First-principles data

* cobalt(II) bromide in #164: rev-vdW-DF2 formation energy -0.3 eV atom⁻¹; vs measured: formation enthalpy = -52.8 kcal/mol (298 K)
* β-MnS in F-43m: vdW-DF2 atomic volume 22 Å³ per atom; vs measured: volume = 21.95 Å³/atom (diffraction)